Task: estimate the PET-OMat-S (machine-learned potential) result for orthorhombic ordered SnS<sub>0.75</sub>Te<sub>0.25</sub> (Cmmm, No. 65) (at 6 GPa).
Answer: volume 24.5 Å3/atom

Task: estimate the vdW-DF result for orthorhombic NbRuIrCu (Pmmm, No. 47).
Answer: ΔH<sub>f</sub> -0.24 eV atom⁻¹

Task: estimate the r2SCAN+rVV10 result for TlPb2F5 (I4/mmm) (on the lattice of CsPb2F5).
Answer: bulk modulus 30 GPa

Task: estimate the SevenNet-l3i5 (machine-learned potential) result for monoclinic Sr<sub>2</sub>BiSbO<sub>2</sub>Te<sub>3</sub> (Cm, No. 8).
Answer: ΔH<sub>f</sub> -1.38 eV atom⁻¹

Q: What does WC give for cubic HfPdRuGa (F-43m, No. 216) (on the lattice of HfPdNiGa)?
A: The density of states N(E) averaged over approximately E<sub>F</sub> ± 0.2 eV is 0.640 states/eV per atom and the Fermi-surface average of v<sub>F</sub> is 4.165 10⁵ m/s.

Q: What does rVV10 give for monoclinic C<sub>18</sub>H<sub>8</sub>N<sub>4</sub>S<sub>2</sub> (C2/m, No. 12)?
A: The electron band mass is 1.96 m_0.

Task: estimate the HSE06 result for β-cesium tin bromide.
Answer: a 8.208 angstrom, unit-cell edge length c 5.901 angstrom, crystallographic density D<sub>x</sub> 4.104 g/cm3, avg. NN distance r<sub>NN</sub> 3.118 angstrom, shortest Cs–neighbor distance in the first coordination shell 3.800 angstrom and first-shell Cs bond distance (max.) 4.104 angstrom
As measured, CsSnBr3 (P4/mbm) has a = 8.179, c = 5.819 Å (270 K, synchrotron X-ray powder diffraction).

Task: estimate the r2SCAN result for tetragonal ZrNbAg<sub>12</sub>Sb<sub>2</sub> (I4/mmm, No. 139) (on the lattice of ZrNbPd12Sb2).
Answer: avg. NN distance r<sub>NN</sub> 2.807 angstrom and average Ag-site bond length (12 nearest neighbors) 2.826 angstrom

Q: What does r2SCAN give for NbCo6Ti5 (Cmmm) (at 4 GPa)?
A: The first-shell Co bond distance (max.) is 3.076 angstrom and the volume change is -2.274 %.

Task: estimate the r2SCAN+D3(BJ) result for monoclinic C<sub>6</sub>H<sub>8</sub>N<sub>8</sub>O<sub>8</sub> (C2/m, No. 12) (at 6 GPa).
Answer: volume 7.9 Å3/atom
As measured, C6H8N8O8 (C2/m) at ambient pressure has a volume of 9.69 Å³/atom (294 K, diffraction).

Task: estimate the PBEsol+DMFT result for monoclinic HfTaTi<sub>2</sub>O<sub>8</sub> (C2/m, No. 12).
Answer: largest long-lived d-shell local moment in the paramagnetic state 0.401 Bohr magnetons, highest instantaneous on-site magnetic moment of the d electrons 1.228 Bohr magnetons and quasiparticle mass enhancement 1.606

Task: estimate the LDA (VWN) result for Ca6Cd2N (Fm-3m) (+1% biaxial strain in the (111) plane).
Answer: density of states N(E) averaged over approximately E<sub>F</sub> ± 0.2 eV 0.872 states/eV per atom

Q: What does PET-MAD-S 1.6+D3(BJ) (machine-learned potential) give for C7H5AtO2 (P21)?
A: The lowest zone-center optical phonon frequency (negative if imaginary) is 24.05 cm-1.

Q: What does PBEsol give for tetragonal CoIn<sub>3</sub> (P4<sub>2</sub>/mnm, No. 136) (remark: doubtful: the average over energy may be far from the value at the Fermi level itself, and can even change the other way)?
A: The density of states N(E) averaged over approximately E<sub>F</sub> ± 0.4 eV is 0.430 states/eV per atom.

Q: What does PBEsol give for Ba3C (Cmme) (remark: without LO-TO splitting)?
A: The top zone-centre optical mode is 372 cm-1.

Task: estimate the LDA result for rhombohedral V<sub>3</sub>Cr<sub>2</sub> (R-3m, No. 166).
Answer: calculated energy band gap 0.00 eV

Q: What does PET-OMAD-S (machine-learned potential) give for monoclinic Cs<sub>2</sub>KRbS<sub>6</sub> (Cm, No. 8)?
A: The ΔH<sub>f</sub> is -0.86 eV atom⁻¹.

Task: estimate the rVV10 result for Mn2Te (Cmcm) (remark: not the ground state; doubtful: a reported test of magnetic order or of stability may not show what is said of it).
Answer: net magnetization 0.27 Bohr magnetons per atom

Q: What does r2SCANh give for rock-salt aluminum nitride (-1.5% uniaxial strain along [001])?
A: The calculated lowest direct band-gap energy E<sub>dir</sub> is 7.459 eV.
When AlN (F-43m) is measured, the smallest direct gap is 5.93 eV (film, spectroscopic ellipsometry).

Task: estimate the r2SCAN result for monoclinic Rb<sub>2</sub>GeCl<sub>4</sub> (C2/m, No. 12).
Answer: volume 29.4 Å3/atom

Task: estimate the SevenNet-l3i5 (machine-learned potential) result for In3Ga4N4As3 (R3m).
Answer: Voigt–Reuss–Hill shear modulus 28.87 GPa, E<sub>Hill</sub> 77.67 GPa, C11 117.6 GPa, C12 63.75 GPa, C13 58.06 GPa and C33 164.7 GPa

Task: estimate the r2SCAN+D3(BJ) result for C2H2N2Se (Pnma).
Answer: orientationally averaged effective hole mass (harmonic average) 3.053 m_0

Q: What does HLE17 give for hexagonal Mn<sub>3</sub>N (P6<sub>3</sub>22, No. 182) (+1.6% biaxial strain in the (10-10) plane)?
A: The density of states N(E) averaged over approximately E<sub>F</sub> ± 0.2 eV is 0.795 states/eV per atom, the spin polarisation in the vicinity of the Fermi level is -42.90 % and the largest single-site spin moment (m<sub>max</sub>) is 3.508 Bohr magnetons.

Task: estimate the LDA result for rhombohedral AmBi (R-3m, No. 166).
Answer: calculated energy band gap 0.00 eV